DFT results

* FeCoSi [P63/mmc], on the lattice of FeCoGa: EV93 magnetic moment per atom 1.01 μB per atom
* TiNbRh6In4 [Cmmm]: r²SCAN+SOC DOS near EF (about ±0.4 eV) 0.631 states/eV per atom
* InSn [P-6m2]: PBEsol DOS near EF (about ±0.2 eV) 0.542 states/eV per atom
* Pb3CdS4 [I4/mmm]: MS0 (remark: doubtful: it includes the strain energy of another functional's geometry) energy relative to the ordered P4/mmm structure 6.271 meV per atom
* LaYRh2In4 [C2/m]: SCAN DOS near EF (about ±0.4 eV) 0.462 states/eV per atom
* Mg4Cd4Te3SSe4 [P1]: MN12-SX calculated band gap 0.96 eV
* Mg2CdAuZn4 [Pm]: r²SCAN mean atomic volume 18.0 Å³ per atom
* Mn6NiBi2 [P-62m], biaxially strained by -1% in the (10-10) plane: r²SCAN DOS near EF (about ±0.2 eV) 0.255 states/eV per atom, max. atomic spin moment ms 4.127 μB, energy difference ΔE with respect to the unstrained lattice 0.992 meV per atom, mean in-plane stress (negative in compression) -0.805 GPa
* ordered InAs0.5P0.5 [P4/nmm]: r²SCAN cell parameter a 3.962 Å, cell parameter along the c axis 11.18 Å, crystallographic density Dx 6.351 g/cm³, average nearest-neighbor distance ⟨dNN⟩ 2.740 Å
* AuCu3-type TmIn3: rMS-RPBEl mean atomic volume 24.6 Å³ per atom [measured: volume 22.10 Å³/atom (diffraction)]
* IrInF6 [R-3m]: HISS effective mass of electrons 0.89 m₀
* KSnAs [P6_3mc], biaxially strained by -1% in the (10-10) plane: PBEsol effective mass of electrons 0.10 m₀
* VCrMnGe [F-43m]: PET-OMat-S (machine-learned potential) vL (polycrystal) 6.193 km/s, isotropic aggregate VS 3.548 km/s, θD^el 505.5 K
* MnCo2Ga3 [P4/mmm], under 8 GPa: BEEF-vdW magnetic moment per atom 0.38 μB per atom
* Zr2Ag2Tl3Sn [Fmmm]: LDA calculated band gap 0.00 eV
* FeCoPtNi [Pmmm], +1% uniaxial strain along [010]: EAM (force field) energy difference ΔE with respect to the unstrained lattice 0.265 meV per atom, uniaxial stress (tension positive) 0.733 GPa
* Ti4AuAsP2 [P-6m2]: MS1 enthalpy of formation -0.92 eV atom⁻¹
* AgAlGeO4 [I-4], +2.4% biaxial strain in the (001) plane, other dimensions held: CHGNet 0.3.0 (machine-learned potential) energy difference ΔE with respect to the unstrained lattice 5.773 meV per atom, mean in-plane stress (negative in compression) 2.499 GPa
* Ti2Pt3S4Se6 [P3m1], at 8 GPa: r²SCAN+D3(BJ) volumetric strain -12.93 %
* beta-Ga2O3 [C2/m]: mBJ calculated band gap 4.50 eV [measured: band gap 4.9 eV (bulk)]
* Ga2Al4P5As [Cm]: r²SCAN mean atomic volume 20.8 Å³ per atom
* SrPbPI [Pmm2]: HISS calculated lowest direct bandgap 1.853 eV, median optical transition energy 4.533 eV
* ordered Fe3Ga0.5In0.5 [P4/mmm]: HSE06 (remark: doubtful: it relaxed to a cell whose proportions differ from the given one's by over 8%) magnetic moment per atom 2.14 μB per atom
* Li3Zn [Fm-3m]: PET-OMat-S (machine-learned potential) K0 22 GPa
* Cu8SF6 [R-3]: PET-MAD-S 1.6+D3(BJ) (machine-learned potential) (remark: doubtful: it relaxed to a cell whose proportions differ from the given one's by over 8%) enthalpy of formation -0.94 eV atom⁻¹
* Hg3SeTe2 [I-4m2], under 2 GPa: Stillinger-Weber (force field) (remark: without LO-TO splitting) maximum zone-center phonon frequency (no LO-TO splitting) 211 cm^-1
* PuO [R-3m], uniaxial strain ∥ [1-100]: +2.4%, transverse dimensions constant: MACE-MPA-0 (machine-learned potential) (remark: doubtful) energy difference ΔE with respect to the unstrained lattice 6.396 meV per atom, uniaxial stress (tension positive) 5.568 GPa
* C14H10N2 [P21/c]: DD-RSH-CAM calculated band gap 4.56 eV
* YSc2GaC [P4/mmm], on the lattice of YSc2AlC: PBEsol DOS near EF (about ±0.2 eV) 0.263 states/eV per atom, modulus of rigidity (Hill average) 76.18 GPa, modulus of elasticity (Hill average) 178.5 GPa, C11 202.9 GPa, C12 45.67 GPa, C13 26.54 GPa
* MgCuHfO4 [Imma]: PBEsol magnetic moment per atom 0.14 μB per atom
* AsSeF [P2_1]: rVV10 average of the 2 shortest interatomic distances from the Se site 2.480 Å
* HfNAt [Pmmn]: B3PW91 calculated lowest direct bandgap 2.270 eV